First-principles data

BiTeCl [#186], +0.75% uniaxial strain along [0001] / GW (G0W0 from PBE) / calculated VBM–CBM gap 1.87 eV; vs observed: unstrained BiTeCl (polar hexagonal layered, P63mc): band gap 0.7 eV (optical spectroscopy)
In2SbP [P-4m2] / revPBE / calculated VBM–CBM gap 0.00 eV